Compound, Symmetry, System, Theory, Remark, Result, experiment
RbLiH2Br2Cl2, C2, +2.4% strain applied along the [010] axis, HSEsol, -, calculated direct band gap 5.574 eV, -
MgCd7S5Se3, P3m1, -, DFT-PBEsol, -, calculated direct band gap 0.729 eV, -
C5H5BO4, P2_1/c, +1.2% equibiaxial strain in (001), DD-RSH-CAM, -, calculated direct band gap 5.402 eV, -
BaSrAl2F10, C2, -, sX-LDA, -, calculated direct band gap 9.174 eV, -
Pb3Be3S2Se4, Cm, -, DD-r2SCANH, -, calculated direct band gap 2.237 eV; median energy of optical transitions 5.453 eV, -
C38H22, P2_1/c, at p = 1 GPa, DD-r2SCANH, -, calculated direct band gap 2.353 eV, -
BaSrBi4O8, Cm, -, RS-DDH, -, calculated direct band gap 4.192 eV, -
BiF4, P1, -, vdW-DF-C09, -, calculated direct band gap 1.355 eV, -
InTlBr6, R-3, -, DFT-HSE06, -, calculated direct band gap 1.425 eV, -
Pb2TiO4, I4/mmm, at p = 12 GPa, LDA (VWN), -, calculated direct band gap 1.328 eV, -
Pb4ZnS3Se2, I4mm, -, DFT-HSE06, -, calculated direct band gap 1.514 eV, -
Ga4AlBP4Sb2, Cm, -, HSEsol, -, calculated direct band gap 1.588 eV; hole effective mass (harmonic mean over directions) 0.206 m_e, -
Cs2PbTe2, Ibam, +2.4% equibiaxial strain in (001), B1WC, -, calculated direct band gap 2.289 eV, -
Rb2Al2Se3S, P1, at p = 4 GPa, DFT-HSE06, -, calculated direct band gap 4.204 eV, -
InSeO3H, P-1, -, optB86b-vdW, -, calculated direct band gap 2.362 eV, -
Li4H16Sb3PC4O12, P1, lattice fixed to that of Li4H16As3PC4O12, HSE06+D3, -, calculated direct band gap 5.255 eV, -
LiCd2GaS4, I-42m, -, DFT-PBEsol, -, calculated direct band gap 1.958 eV, -
CdHgZn4Te6, P3m1, -, DFT-PBEsol, -, calculated direct band gap 0.366 eV, -
HfS3, Cmcm, -, HSE06+D3(BJ), -, calculated direct band gap 1.771 eV, "HfS3 (monoclinic ZrSe3-type, P21/m): smallest direct gap 2.3 eV (nanostructure, UV-vis-NIR absorption)"
C42F28, P-1, -, r2SCANh, -, calculated direct band gap 2.000 eV, -
Mg2AlTaO6, R3, lattice fixed to that of Mg2ScTaO6, HSEsol, -, calculated direct band gap 5.976 eV, -
CH7P7O4, Pc, at 1.5 GPa, HSE06+D3(BJ), -, calculated direct band gap 2.195 eV, -
TiSSe, I2_12_12_1, "+2% strain along [010], no Poisson relaxation", GW (G₀W₀@PBE), -, calculated direct band gap 2.666 eV, -
In4GaScP6, Pmm2, -, v2-sregTM, -, calculated direct band gap 1.281 eV, -
C2Cl4N3P, Cmcm, -0.5% equibiaxial strain in (001), HSE06+D3, -, calculated direct band gap 4.950 eV; hole effective mass (harmonic mean over directions) 1.752 m_e, -
V2CoIrSi2, P-4m2, +2% strain applied along the [110] axis, DFT-HSE06, -, calculated direct band gap 1.238 eV; E(ε) − E(0) 3.816 meV atom⁻¹; uniaxial stress (tension positive) 4.338 GPa, -
RhAsS, Pmn2_1, -, sX-LDA, -, calculated direct band gap 1.632 eV, -
NaInAs, C2/m, -, DFT-r2SCAN, doubtful: the gap is so narrow that the bands may be crossed or inverted, calculated direct band gap 0.642 eV, -
MgCu2SiSSe3, Cm, -0.8% biaxial strain in the (001) plane, DD-r2SCANH, -, calculated direct band gap 2.498 eV, -
K2TeBrCl5, I4mm, +2.4% strain applied along the [100] axis, DFT-HSE06, -, calculated direct band gap 3.404 eV; E(ε) − E(0) 0.682 meV atom⁻¹; uniaxial stress (tension positive) 0.281 GPa, -
Sc3Ga2Al3P8, Cmm2, -1.6% equibiaxial strain in (001), TPSS, -, calculated direct band gap 0.871 eV, -
InBiSe2, R3m, +1.5% strain applied along the [1-100] axis, optB88-vdW, "doubtful: the k-points may have missed a band edge, or a crossing of bands", calculated direct band gap 0.508 eV, -